First-principles data

crystal	space group	case	experiment	method	remark	result
Ho<sub>4</sub>RhTl (1 0 0) surface	F-43m, cubic	-	-	DFT (r2SCAN)	-	specific surface energy 1.27 J m⁻²
diplatinum silicide (1 1 2) surface	I4/mmm, tetragonal	-	-	DFT (PBEsol)	-	specific surface energy 1.64 J m⁻²
Zn<sub>2</sub>Al<sub>2</sub>S<sub>5</sub>	C2, monoclinic	carriers: electrons	-	PBEsol, with the gap widened to HSE06's	-	optical dielectric constant ε<sub>∞</sub> with the gap opened to match HSE06 4.7; static dielectric constant with the band gap corrected to the HSE06 value 7.7
2H-tin(IV) sulfide	-	-	SnS2 (P-3m1): thermal conductivity = 3.45 W/(m K) (nanostructure, 16 nm, in the basal plane, 295 K, microfabricated thermoelectric measurement platform)	r²SCAN+rVV10	-	κ<sub>L</sub> along a at 300 K (BTE, r2SCAN) 16.14 W/(m·K); BTE-calculated b-direction phonon thermal conductivity κ<sub>ph</sub> at 300 K in r2SCAN 16.14 W/(m·K); c-axis κ<sub>lat</sub> at 300 K from first-principles Boltzmann transport (r²SCAN) 2.32 W/(m·K); cutoff MFP giving half of the total lattice thermal conductivity at 300 K by the BTE with the r2SCAN meta-GGA 65.0 nm; r2SCAN-BTE orientationally averaged lattice thermal conductivity at 300 K in the isotopically pure limit 11.75 W/(m·K); proportion of heat-carrying phonon scattering due to four-phonon interactions in an r2SCAN BTE calculation at 300 K 3.9 %
Li3MgGe	Cmcm	-	-	G0W0 from r²SCAN	-	G0W0 quasiparticle lifetime of electrons 2 eV above the Fermi level 8.9 fs; inelastic mean free path (IMFP) of 2 eV electrons from G₀W₀ 4.6 nm; inelastic mean free path (IMFP) of 5 eV electrons from G₀W₀ 1.7 nm; hot-hole lifetime at 2 eV (G0W0) 3.5 fs; inelastic mean free path (IMFP) of 2 eV holes from G₀W₀ 1.8 nm
CuMg<sub>7</sub>O<sub>8</sub>	P4/mmm, tetragonal	-	-	r²SCAN+U	-	G-modulus 107 GPa; modulus of elasticity 265 GPa
calcium nitride chloride	R-3m, rhombohedral	-	-	DFT (r2SCAN)	-	ρ<sub>calc</sub> 2.84 g cm⁻³; ΔE vs. competing phases -135 meV per atom; cohesive energy 4.39 eV atom⁻¹
BiZnO<sub>3</sub>	R3, rhombohedral	-	-	DFT (r2SCAN)	-	κ<sub>L</sub> along a at 300 K (BTE, r2SCAN) 2.04 W/(m·K); BTE-calculated b-direction phonon thermal conductivity κ<sub>ph</sub> at 300 K in r2SCAN 2.04 W/(m·K); c-axis κ<sub>lat</sub> at 300 K from first-principles Boltzmann transport (r²SCAN) 1.90 W/(m·K); cutoff MFP giving half of the total lattice thermal conductivity at 300 K by the BTE with the r2SCAN meta-GGA 23.5 nm; r2SCAN-BTE orientationally averaged lattice thermal conductivity at 300 K in the isotopically pure limit 1.99 W/(m·K); proportion of heat-carrying phonon scattering due to four-phonon interactions in an r2SCAN BTE calculation at 300 K 10.8 %
Mn<sub>3</sub>Fe<sub>3</sub>Ga<sub>2</sub>	P-4m2, tetragonal	-	-	DFT (r2SCAN)	-	magnetic moment 0.92 Bohr magnetons per atom
CaTiTeO<sub>6</sub>	P312, trigonal	-	-	DFT (r2SCAN)	-	atomic volume 12.8 Å^3/atom
BaAu<sub>2</sub>SiS<sub>4</sub>	I222, orthorhombic	-	-	r²SCAN+rVV10	-	highest principal lattice thermal conductivity (LTC) at 300 K from an r2SCAN phonon BTE calculation 2.69 W/(m·K)
full-Heusler Ni<sub>2</sub>NbGa	-	temperature: 1600	-	PET-MAD	-	difference between the highest and lowest coefficients of linear thermal expansion along the lattice axes over 300–1600 K, from molecular dynamics with a universal machine-learning interatomic potential 0.0 ×10⁻⁶ K⁻¹
La<sub>2</sub>SnO<sub>5</sub>	Pnma, orthorhombic	-	-	r²SCANh	-	formation energy -3.05 eV atom⁻¹
Nb<sub>3</sub>Te<sub>4</sub>S<sub>2</sub>	C2/m, monoclinic	-	-	DFT (r2SCAN)	-	atomic volume 26.0 Å^3/atom
NiPdSi<sub>2</sub> (0 1 1) surface	P2<sub>1</sub>/m, monoclinic	spin polarisation off	-	DFT (r2SCAN)	-	specific surface energy 1.42 J m⁻²
chromium antimonate	I4<sub>1</sub>md, tetragonal	temperature: 300, mass of: Sb, mass: 52.0	-	Boltzmann equation in r²SCAN+U, with Sb's mass set to 52	without scattering by spins	b-axis κ<sub>L</sub> at 300 K (r2SCAN+U, phonon BTE, one element's mass altered) 43.39 W/(m·K); r²SCAN+U Boltzmann transport lattice thermal conductivity κ<sub>lat</sub> along c at 300 K with one element assigned a different mass 67.46 W/(m·K)
Li<sub>2</sub>HgBi (3 1 1) surface	Fm-3m, cubic	-	-	r²SCAN+rVV10	-	E<sub>vac</sub> − E<sub>F</sub> 3.89 eV
V<sub>2</sub>B<sub>3</sub>	Cmcm, orthorhombic	-	-	DFT (r2SCAN)	-	r2SCAN plasma frequency 4.60 eV; electrical resistivity of a square nanowire 8 nm wide at 300 K (r2SCAN) 20.4 μΩ cm; r2SCAN electron-phonon resistivity at 77 K in the Ziman approximation 0.48 μΩ cm; r2SCAN Drude scattering time τ at 300 K 17.8 fs; temperature coefficient of the phonon-limited resistivity at 300 K in r2SCAN 0.489 % per K; maximum-to-minimum directional resistivity ratio from the r²SCAN functional 1.57
TiSn2O4	P42/mbc	(110) surface	-	DFT (r2SCAN)	-	VBM depth below vacuum 4.95 eV
YScV<sub>2</sub>O<sub>8</sub>	I-4m2, tetragonal	-	-	Boltzmann equation in r²SCAN	-	r2SCAN BTE coherent share of κ<sub>lat</sub> at 300 K 24.00 %; ratio of κ<sub>L</sub> in the most conductive direction to that in the least conductive at 300 K (Boltzmann transport, r²SCAN) 1.16; smallest eigenvalue of the κ<sub>L</sub> tensor at 300 K (r2SCAN-BTE) 2.70 W/(m·K); mean relative phonon linewidth at 300 K (BTE, r2SCAN) 4.90 %; orientationally averaged κ<sub>lat</sub> at 300 K from r2SCAN 2.8 W/(m·K)
MnPd<sub>12</sub>Bi<sub>3</sub> (1 0 0) surface	P4/mmm, tetragonal	-	-	DFT (r2SCAN)	-	specific surface energy 1.32 J m⁻²
Cu<sub>2</sub>MgSiO<sub>5</sub>	C2/m, monoclinic	-	-	r²SCAN+U	-	largest atom-resolved magnetic moment 0.70 μB; magnetic polarization J 0.00 T; energetic preference for ferromagnetism over the lowest-lying alternative ordering -8 meV per magnetic atom
cubic Laves phase CaAl<sub>2</sub>	-	-	-	DFT (r2SCAN)	-	calculated bandgap 0.00 eV
ordered Ga<sub>0.75</sub>Al<sub>0.25</sub>N	Pm, monoclinic	-	Ga0.75Al0.25N (alloy, amorphous): optical gap = 4.1 eV (film, from transmission cutoff near 300 nm, UV-visible transmission)	hybrid DFT (HSE06)	-	calculated bandgap 3.69 eV
Gd<sub>3</sub>GaO<sub>6</sub>	Cmc2<sub>1</sub>, orthorhombic	-	thermal conductivity = 3.2 W/(m K) (polycrystal, 98% dense, 295 K, laser flash)	DFT (r2SCAN)	without scattering by spins	κ<sub>L</sub> along a at 300 K (BTE, r2SCAN) 4.85 W/(m·K); BTE-calculated b-direction phonon thermal conductivity κ<sub>ph</sub> at 300 K in r2SCAN 4.06 W/(m·K); c-axis κ<sub>lat</sub> at 300 K from first-principles Boltzmann transport (r²SCAN) 6.23 W/(m·K); r2SCAN-BTE orientationally averaged lattice thermal conductivity at 300 K in the isotopically pure limit 5.07 W/(m·K); highest principal lattice thermal conductivity (LTC) at 300 K from an r2SCAN phonon BTE calculation 6.23 W/(m·K)
In2AlP3	I-4m2	-	-	ensemble Monte Carlo (on r²SCAN's valleys corrected by HSE06)	-	(v<sub>peak</sub> − v<sub>d</sub>(2E_peak))/v<sub>peak</sub> for electrons at 600 K 8 %; maximum electron drift velocity (T = 600 K) 0.728 10⁷ cm/s; applied field at 600 K needed to bring electrons to 90% of their highest drift velocity 43 kV/cm; electron mobility parallel to the electric field at 600 K (Monte Carlo) 400 cm2/V·s; average electron energy at 100 kV/cm and 600 K 0.333 eV; electron ⟨v⟩ over the first 50 nm travelled at F = 100 kV/cm and T = 600 K 0.96 10⁷ cm/s
Ca<sub>2</sub>ZrF<sub>8</sub>	I-42m, tetragonal	-	-	hybrid DFT (HSE06)	-	calculated bandgap 8.90 eV
cadmium orthogermanate	Pnma, orthorhombic	-	-	DFT (r2SCAN)	-	κ<sub>L</sub> along a at 300 K (BTE, r2SCAN) 1.61 W/(m·K); BTE-calculated b-direction phonon thermal conductivity κ<sub>ph</sub> at 300 K in r2SCAN 2.27 W/(m·K); c-axis κ<sub>lat</sub> at 300 K from first-principles Boltzmann transport (r²SCAN) 1.78 W/(m·K); cutoff MFP giving half of the total lattice thermal conductivity at 300 K by the BTE with the r2SCAN meta-GGA 26.6 nm; r2SCAN-BTE orientationally averaged lattice thermal conductivity at 300 K in the isotopically pure limit 1.90 W/(m·K); proportion of heat-carrying phonon scattering due to four-phonon interactions in an r2SCAN BTE calculation at 300 K 22.5 %
CrAu4	I4/m	(110) surface	-	DFT (r2SCAN)	-	E<sub>vac</sub> − E<sub>F</sub> 4.89 eV
BaMg<sub>2</sub>Se<sub>3</sub>	Cmcm, orthorhombic	-	-	r²SCAN+rVV10	-	atomic volume 25.7 Å^3/atom
LiSc<sub>3</sub>S<sub>4</sub>	C2/m, monoclinic	-	-	DFT (r2SCAN)	-	atomic volume 17.6 Å^3/atom
MgGa2S4	P-3m1	-	-	r²SCAN+rVV10	-	magnetic moment 0.00 Bohr magnetons per atom